Computed values

* ordered Ba0.5Ca0.5LaOF3 [P4mm, #99]: r2SCAN, at 300 K with vibrations r2SCAN volume at 300 K including vibrational effects 16.61 Å3/atom
* ZrSnO4 [Pmmm, #47]: r2SCAN, at 300 K with vibrations r2SCAN volume at 300 K including vibrational effects 12.59 Å3/atom
* γ-TiCu: r2SCAN, at 300 K with vibrations r2SCAN volume at 300 K including vibrational effects 14.25 Å3/atom; vs experiment: volume 14.22 Å³/atom (diffraction)
* CrCd3Al28Sb32 [P-43m]: r2SCAN+rVV10, at 300 K with vibrations r2SCAN volume at 300 K including vibrational effects 29.70 Å3/atom